1. WNiB in C2/m: r2SCAN density 13.68 g/cm³, energy above competing phases -3 meV/atom, cohesive energy 6.66 eV/atom, states at Fermi level 0.40 per eV per atom
2. 2H-molybdenum ditelluride: vdW-DF-cx volume 24.7 Å³ per atom [lab value: volume = 24.96 Å³/atom (diffraction)]
3. Sc2V3Si4 in Pnma: r2SCAN formation energy -0.77 eV per atom
4. Sr4Bi2O in I4/mmm, interstitial H atom: r2SCAN, against HSE06's band edges defect's donor level, below the conduction-band bottom 1.08 eV, defect's acceptor level, above the valence-band top 0.36 eV, defect's deepest level, from the nearer band edge 0.36 eV, formation energy of interstitial H⁺ at the valence-band top 1.05 eV
5. SiBCP in P3m1: r2SCAN density 3.02 g/cm³, energy above competing phases 136 meV/atom, cohesive energy 5.72 eV/atom
6. BaCoS2 in P21/m: r2SCAN formation energy -1.42 eV per atom
7. Ti2WRe in Fm-3m, face: (1 0 0): r2SCAN, with faces that a learned potential relaxed and DFT didn't formation energy of a 5 nm particle, from slabs that a learned potential relaxed and DFT didn't 0.219 eV per atom
8. Ba2PdF6 in Cmce: HSE06 computed least direct gap 4.02 eV, computed band gap with spin-orbit coupling 3.89 eV
9. HfSiAs in P4/nmm: r2SCAN mean surface energy of the equilibrium shape 1.19 J/m², share of the equilibrium shape on its main form of face 35 %, flatness of the equilibrium shape 1.59, elongation of the equilibrium shape 1, sphericity of the equilibrium shape 0.90, formation energy of a 5 nm particle -0.570 eV per atom
10. Rb3LiMgCl6 in R-3c: r2SCAN+rVV10 formation energy -2.27 eV per atom
11. Y3Zr2Sn2Ge in Cmcm: r2SCAN net magnetic moment 0.00 μB per atom
12. monoclinic gallium sesquisulfide in Cc, (0 1 0) face: r2SCAN surface energy 0.45 J/m²
13. Mg2V2C in P-3m1: LDA density 3.78 g/cm³, energy above competing phases 90 meV/atom, states at Fermi level 0.65 per eV per atom
14. Sr(NO3)2 (strontium nitrate) in Pa-3: HSE06 computed least direct gap 5.88 eV, computed band gap with spin-orbit coupling 5.88 eV
15. Hf4Ge3 in I-43d, (2 1 1) face: r2SCAN surface energy 1.90 J/m²
16. NaBiTe2 in Fd-3m: r2SCAN bulk modulus 31 GPa
17. MnFe3Co4 in R-3m: r2SCAN root-mean-square Fermi velocity 8.47 10⁵ m/s, plasma frequency along a 5.07 eV, plasma frequency along b 5.07 eV, plasma frequency along c 5.46 eV
18. LiIrPt3Zn3 in R-3m: r2SCAN shear modulus 65 GPa, Young's modulus 175 GPa
19. MgZrS2 in P63/mmc: r2SCAN shear modulus 70 GPa, Young's modulus 173 GPa
20. Ti2TaB6 in R-3m, (10-12) surface: r2SCAN work function 4.39 eV
21. NdCu2O4 in C2/c: r2SCAN shear modulus 61 GPa, Young's modulus 162 GPa
22. Ba2H3(OH) in P21/m: r2SCAN+rVV10 volume 15.7 Å³ per atom
23. Cs2Ag3Cu3Ge8Si6S24 in R3: HSE06 computed band gap 3.10 eV
24. NbGaSb in P4/nmm: r2SCAN+rVV10 formation energy -0.33 eV per atom
25. Mg2Be6Te3Se5 in P1: HSE06 with spin-orbit coupling where it matters, averaged at 300 K, over all directions mean hole mass in HSE06 0.47 mₑ
26. Cu2InS3 in Cc: r2SCAN formation energy -0.53 eV per atom
27. Ta9W6TlIn2 in Cmcm: r2SCAN volume 18.8 Å³ per atom
28. GdAs23Te12Se24 in Cm: r2SCAN+rVV10 density 5.63 g/cm³, energy above competing phases 22 meV/atom, cohesive energy 2.98 eV/atom
29. NiRh3Al5O in P-4m2: PBEsol density 6.72 g/cm³, energy above competing phases 116 meV/atom, states at Fermi level 0.27 per eV per atom
30. InBF4 in Pnma: DD-r2SCANH with spin-orbit coupling excess of the least direct gap over the band gap by DD-r2SCANH 0.01 eV
31. Bi2MgO6 (magnesium bismuthate) in P-31m: HSE06 computed band gap 1.84 eV [lab value: Bi2MgO6 (trirutile, P42/mnm): band gap = 1.61 eV]
32. BaRuIrB2 in I-4m2: r2SCAN bulk modulus 96 GPa